Calculations on Ba₃V₂O₇ in I4/mmm with r2SCAN+U yield a maximum local moment m_max of 0.76 Bohr magnetons, a μ_0M_s of 0.00 T and an E(lowest non-FM order) − E(FM) of -51 meV per magnetic atom. Calculations on CdBe2Se3 in Fdd2 with DFT-HSE06 yield a computed smallest valence-to-conduction band separation at the same k-point of 3.34 eV. Calculations on SmAuCd in P-62m with DFT-r2SCAN yield a ΔEf of -0.74 eV/atom. With DFT-r2SCAN, we obtain for Cu₃Au₂ in I4/mmm a ΔEf of -0.02 eV/atom. Calculations on HfSiP in P4/nmm with r2SCAN+rVV10 yield a density ρ of 7.93 g/cm3, a cohesive energy of 5.86 eV/atom and an electronic DOS g(EF) of 0.283 per eV per atom. Calculations on antifluorite Li₂O (nonmagnetic calculation) with DFT-r2SCAN yield a ΔEf of -1.98 eV/atom. As measured, Li2O (fluorite type, Fm-3m) has a formation enthalpy of -142.4 kcal/mol (298 K). With DFT-HSE06, we obtain for Co2FeO4 in Imma a V/N of 10.0 Å³/atom. Calculations on mercury on the gallium site (Hg_{Ga}) in Ca₂Ga₂O₅ in Ima2 with the study of a defect (r2SCAN, against HSE06's band edges, with one trapped carrier's self-interaction removed) yield a defect formation enthalpy at mid-gap EF under the growth conditions most favourable to the defect of 1.36 eV and a defect formation energy E_f (most stable site, EF at mid-gap, growth conditions favoring the defect) of 1.36 eV. Calculations on Y2MgIr2 in Immm with DFT-r2SCAN yield a ΔEf of -0.80 eV/atom. With DFT-r2SCAN, we obtain for the (100) surface of MgNiIr in Imma a specific surface energy of 1.97 J/m2. Calculations on a (100) slab of CaSi₂B₂O₈ in P-1 with r2SCAN+rVV10 yield a specific surface energy of 0.99 J/m2. With DFT-r2SCAN, we obtain for Li2SrTa2O7 in Cmcm a computed E_gap of 2.86 eV. When Li2SrTa2O7 (Cmcm) is measured, the optical gap is 3.9 eV (roughly, at an unstated temperature, by diffuse reflectance, on a powder). Calculations on a (201) slab of BaBiBS₄ in C2/m with DFT-r2SCAN yield a specific surface energy of 0.20 J/m2. Calculations on Ca5Sn2 in Cccm with DFT-r2SCAN yield a density ρ of 3.19 g/cm3. With r2SCAN+rVV10, we obtain for the (100) surface of Ba3Pb2S7 in P21/c a specific surface energy of 0.41 J/m2. Calculations on a (111) slab of Pd₂AgAl in Fm-3m with DFT-r2SCAN yield a specific surface energy of 1.43 J/m2. Calculations on Sr₄BiAsO in I4mm with r2SCAN+rVV10 yield a ΔEf of -1.81 eV/atom. Calculations on chalcopyrite CuBSe2 in I-42d with r2SCAN+rVV10 yield a crystal elongation from the Wulff construction of 1.21, an equilibrium crystal shape (ECS) flatness of 1, a percentage of total facet area from the dominant form in the equilibrium morphology of 50 %, a Wulff-shape surface energy Σγ_hkl A_hkl/ΣA_hkl of 0.51 J/m2, a formation energy E_f of 5 nm NPs of -0.119 eV/atom and a sphericity Ψ of the equilibrium particle shape of 0.89. With the study of a magnetic slab (r2SCAN), we obtain for Co₂MnSn in Fm-3m a computed bandgap Eg of the non-metallic spin channel at the surface of 0.00 eV. Calculations on the (100) surface of ScZr3N4 in Pm-3m with DFT-r2SCAN (remark: on the ScZrN2 side of (100), O next to Zr, H to N and Zr) yield a dissociation barrier of adsorbed H₂O (r2SCAN) of 0.11 eV and a transition-state energy ETS for dissociative adsorption of H₂O (r²SCAN) of -0.56 eV. With DFT-r2SCAN, we obtain for the (101) surface of CeAu2Al2 in P4/nmm a specific surface energy of 1.35 J/m2. With DFT-r2SCAN, we obtain for a (001) slab of Zr₂RhAu₃ in P4/mmm a specific surface energy of 1.06 J/m2. With DFT-r2SCAN, we obtain for NaSr₁₇Cu₁₈P₁₈ in P-3m1 a shear modulus μ of 50 GPa and an E of 122 GPa. Calculations on bismuth on the selenium site (Bi_{Se}) in Ag₂SiSe₃ in Cmc2₁ with r2SCAN+rVV10, against HSE06's band edges yield an EC − ED of 1.17 eV, an acceptor ionisation energy (EA − EV) of 0.99 eV, a depth ΔE of the deepest defect level from the closer of Ec and Ev of 0.50 eV, a peak emission energy Eem of the defect of 0.68 eV and a classical capture barrier of 0.38 eV. Calculations on Ni2HfSi in P63/mmc with DFT-PBEsol yield a shear modulus μ of 100 GPa and an E of 257 GPa. With DFT-r2SCAN, we obtain for Ba₂GeO₄ in Pnma a crystal elongation from the Wulff construction of 1.08, an equilibrium crystal shape (ECS) flatness of 1.098, a percentage of total facet area from the dominant form in the equilibrium morphology of 24 %, a Wulff-shape surface energy Σγ_hkl A_hkl/ΣA_hkl of 0.73 J/m2, a formation energy E_f of 5 nm NPs of -2.615 eV/atom and a sphericity Ψ of the equilibrium particle shape of 0.93. Calculations on a (010) slab of Ta₆Nb₃Ru in P2₁/m with DFT-r2SCAN yield a vacuum work function of 4.63 eV. With DFT-r2SCAN, we obtain for Hf₂TiN in Immm a surface energy γ of the lowest-energy face in its most stable termination at the nitrogen-rich limit of 1.93 J/m2 and a N-rich-limit work function ϕ of the energetically favoured termination of the easiest-to-form face of 3.74 eV. With r2SCAN+rVV10, we obtain for LiPdAg3 in C2/c a shear modulus μ of 32 GPa and an E of 87 GPa. Calculations on Sn₂Te₅ in C2/m with DFT-HSE06 yield a computed smallest valence-to-conduction band separation at the same k-point of 0.93 eV and a computed E_gap with SO coupling of 0.65 eV. Calculations on Mg₃BeS₄ in I-42m with DFT-HSE06 yield a computed smallest valence-to-conduction band separation at the same k-point of 4.52 eV. Calculations on LaPt₁₂B₆ in Cmc2₁ with DFT-r2SCAN yield a V/N of 14.1 Å³/atom.